Calculated properties

At the rSCAN level, monoclinic silver(I) carbonate (001) (14.8 Å film) (remark: doubtful: it includes the strain energy of another functional's geometry) shows a specific surface energy of 0.53 J/m2.
At the DFT (PBEsol) level, Ti4CN3 (space group C2/m) shows a smallest interatomic separation of 2.099 Å.
According to DFT-LDA, Al₂As₂InSb (100) (space group Imm2) (10.5 Å film) has an IP of 5.01 eV.
When Au (Fm-3m) is measured, the volume is 16.88 Å³/atom (293 K, diffraction). At the EAM (force field) level, Au (space group Im-3m) shows an atomic volume of 17.0 Å³/atom.
Experiment gives ZrH (P42/mmc) a volume of 13.01 Å³/atom (diffraction). At the PET-MAD-S 1.6 (machine-learned potential) level, gamma-zirconium monohydride shows an atomic volume of 13.2 Å³/atom.
In experiments on SrH2 (Pnma), the formation enthalpy is -43.1 kcal/mol (298.15 K). According to SevenNet-l3i5 (machine-learned potential), cotunnite-type SrH2 (space group Pnma) has a ΔEf of -0.53 eV atom⁻¹.
According to DFT (PBE), Ge₃N₈Si₃ (space group R3̄m) has a ΔEf of -0.46 eV atom⁻¹.
According to PBE0@PBE, CdSe₃Zn₂ (space group Imm2) has a theoretical energy band gap of 2.40 eV.
At the PET-OMat-S (machine-learned potential) level, Ga substituting for Al (site 1 of 2) in CdAl2S4 (space group I-4) (1 in 10) shows a substitution energy of 1.04 eV.
At the PBE+D3(BJ) level, a neutral S vacancy (next to 3 Sn) in SnReS4 (space group P-6m2) (24-atom cell, from the pure elements) shows a defect formation energy of 1.39 eV.
According to DFT (PBEsol), a (001)-oriented surface of wilkmanite (trinickel tetraselenide) (space group C2/m) (5.3 Å film) has a work function φ of 5.17 eV.
At the DFT (PBEsol) level, GaInN₂ (space group Cm) shows a directionally averaged hole effective mass (harmonic mean) of 0.175 m_0.
At the DFT-LDA level, a neutral missing Y atom (V_Y) (site 1 of 2) in InN₆Sc₂Y₃ (space group P2/m) (24-atom cell) (remark: doubtful) shows a net spin magnetic moment per cell of 0.429 μ_B and a highest spin moment of any atom of 0.314 μ_B.
Measurements on Al2O4Zn (Fd-3m) find a = 8.086 Å (spinel, X-ray diffraction) and a density of 4.58 g/cm³ (spinel). According to DFT (PBE), Al₂O₄Zn spinel (space group Fd3̄m) has a lattice constant a of 8.177 Å, a density of 4.454 g/cm^3, an average nearest-neighbour interatomic distance of 1.939 Å and a mean interatomic distance between zinc and its 4 nearest neighbouring atoms of 1.975 Å.
As measured, Nb3Si (Pm-3m) has a volume of 18.79 Å³/atom (diffraction). According to r2SCAN meta-GGA, A15 Nb3Si (space group Pm-3n) has an atomic volume of 16.8 Å³/atom.
According to WC, Cd substituting for Al (Cd_Al) in AlRh₃ (space group P6₃/mmc) (1 in 6) has a N(E) within ~0.4 eV of EF of 1.032 states/eV per atom.
According to r2SCAN meta-GGA, wurtzite magnesium telluride (112̄0) (11.5 Å film) has an average nearest-neighbour interatomic distance of 2.751 Å, a slab thickness between the outermost nuclei of 9.475 Å and a smallest interatomic separation of 2.710 Å.
According to PBEsol0, InGaPSb (space group Pmm2) (remark: doubtful: it includes the strain energy of another functional's geometry) has an energy relative to the composition-weighted average of Ga₂PSb and In₂PSb in their P4̄m2 forms of 24.29 meV per atom.
In experiments on ZnS (phase not stated), the ionisation energy is 7.6 eV. At the r2SCAN meta-GGA level, 6H-zinc sulphide (101̄0) (10.9 Å film) shows an IP of 5.34 eV.
At the BLYP level, HfN₂Ti (110) (space group P4/mmm) (8.8 Å film) shows a work function φ of 2.09 eV.
At the DFT (PBE) level, a neutral missing Sb atom (V_Sb) (site 2 of 3) in BiSb₃Te₆ (space group Cm) (30-atom cell) shows a N(E) within ~0.4 eV of EF of 0.241 states/eV per atom.
At the DFT (PBEsol) level, a (0001) film of VSi2 (about 8 Å thick) shows a magnetization M of 0.21 μB per atom.
According to r2SCAN meta-GGA, a neutral Sb-on-Ni antisite (Sb_Ni) (site 1 of 2) in NiO₃Sb (space group R3) (40-atom cell) has a net spin magnetic moment per cell of 1 μ_B and a highest spin moment of any atom of 1.579 μ_B.
At the DFT-LDA level, gamma′-AlCu₃ (100) (8.5 Å film) shows a N(E) within ~0.2 eV of EF of 0.379 states/eV per atom.